Cr4Al13Si4 (F-43m): theory against experiment

Density
- calculated, r²SCAN: 3.5 g/cm³
- experiment: 3.405 g/cm³ (α-(AlCrSi), cubic)

Lattice constant a
- calculated, PBE: 10.9 Å
- experiment: 10.917 Å (α)
- experiment: 10.9 Å